Simulation summary

With GGA-PBEsol, we obtain for rhombohedral Co-Fe compound CoFe (R3̄m, #166) a formation energy of 0.08 eV/atom.
Calculations on hexagonal NiSi (nickel monosilicide) (P6₃/mmc, #194) with SevenNet-l3i5 (machine-learned potential) yield a formation energy of -0.41 eV/atom. As measured, NiSi (Pnma) has a formation enthalpy of -86.3 kJ/mol.
Calculations on trigonal WMoSe₃Te (P3m1, #156) with GGA-PBE (remark: doubtful: it includes the strain energy of another functional's geometry) yield a formation energy of -0.44 eV/atom.
Calculations on monoclinic cobalt nickel silicide Co₃Ni₂Si₁₀ (C2/m, #12) with GGA-PBE yield a formation energy of -0.46 eV/atom.
Calculations on tetragonal strontium zirconium hafnium oxide Sr₂ZrHfO₆ (P4/mmm, #123) with r²SCAN (remark: doubtful: it includes the strain energy of another functional's geometry) yield a formation energy of -3.58 eV/atom.
With SevenNet-0 (machine-learned potential), we obtain for rhombohedral Ge₃Si₅ (R3m, #160) a formation energy of -0.01 eV/atom.
With GGA-PBE, we obtain for monoclinic cadmium mercury zinc telluride CdHgZnTe₃ (Cc, #9) a formation energy of -0.37 eV/atom.
Calculations on Pt5InAs (P4/mmm) with SevenNet-l3i5 (machine-learned potential) yield a formation energy of -0.36 eV/atom.
With WC, we obtain for NbW (R-3m) a formation energy of 0.36 eV/atom.
Calculations on tetragonal indium bismuth selenide In₂BiSe₄ (P4/nnc, #126) with SevenNet-l3i5 (machine-learned potential) yield a formation energy of -0.48 eV/atom.
With GGA-PBEsol, we obtain for InGa2As3 (P3m1) a formation energy of -0.25 eV/atom.
With GGA-PBE, we obtain for a 2D sheet of HfMoSe₂Te₂ (remark: doubtful: it includes the strain energy of another functional's geometry) a formation energy of -0.60 eV/atom.
Calculations on GaAl4P5 (Imm2) with LDA yield a formation energy of -0.59 eV/atom.
With PBE+U, we obtain for tetragonal cesium nickel fluoride Cs₂NiF₄ (I4/mmm, #139) a formation energy of -2.71 eV/atom.
With GGA-PBEsol, we obtain for tetragonal nickel copper antimonide NiCu₈Sb₃ (I4̄m2, #119) a formation energy of 0.06 eV/atom.
With GGA-PBEsol, we obtain for cubic AlCNi₃ (Pm3̄m, #221) a formation energy of -0.24 eV/atom.
With SevenNet-l3i5 (machine-learned potential), we obtain for orthorhombic scandium barium tantalum oxide ScBa₂TaO₆ (Pmm2, #25) a formation energy of -3.13 eV/atom.
Calculations on hexagonal YLuH₆O₆ (P6̄, #174) with GGA-PBE (remark: doubtful: it includes the strain energy of another functional's geometry) yield a formation energy of -1.90 eV/atom.
With PET-OMat-S+D3(BJ) (machine-learned potential), we obtain for monoclinic WMoSSe₃ (Cm, #8) a formation energy of -0.71 eV/atom.
Calculations on tetragonal magnesium hafnium zirconium oxide Mg₂HfZrO₆ (P4/mmm, #123) with GGA-PBE yield a formation energy of -2.52 eV/atom.
Calculations on monoclinic SbTaS₄ (Cm, #8) with LDA yield a formation energy of -0.67 eV/atom.
Calculations on SrBiCuSe3 (Cmcm) with GGA-PBEsol (remark: doubtful: it includes the strain energy of another functional's geometry) yield a formation energy of -0.85 eV/atom.
With r²SCAN+rVV10, we obtain for hexagonal TiMoSe₂Te₂ (P6̄m2, #187) (remark: doubtful: it includes the strain energy of another functional's geometry) a formation energy of -0.64 eV/atom.
With PBE+D3, we obtain for tetragonal Sb₂Te (P4/nmm, #129) a formation energy of 0.20 eV/atom.
With GGA-PBE, we obtain for orthorhombic strontium zirconium titanium oxide Sr₂ZrTiO₆ (Amm2, #38) a formation energy of -3.20 eV/atom.
With LDA, we obtain for tetragonal In₂SbAs (P4̄m2, #115) a formation energy of -0.13 eV/atom.
With GGA-PBEsol, we obtain for trigonal SnSi₄C₅ (P3m1, #156) a formation energy of 0.04 eV/atom.
Calculations on PbSi2Ge3 (C222) with GGA-PBE yield a formation energy of 0.17 eV/atom.
With GGA-PBEsol, we obtain for MnCoSe (F-43m) a formation energy of -0.07 eV/atom.
With PBE+U, we obtain for monoclinic bismuth titanium chromium oxide Bi₂Ti₂Cr₂O₁₁ (C2/m, #12) a formation energy of -2.40 eV/atom.
Calculations on tetragonal hafnium niobium selenide HfNbSe₄ (P4̄m2, #115) with MACE-MPA-0 (machine-learned potential) yield a formation energy of -0.69 eV/atom.
With LDA, we obtain for monoclinic Ta₂W₃C₂N₃ (Pm, #6) a formation energy of -0.84 eV/atom.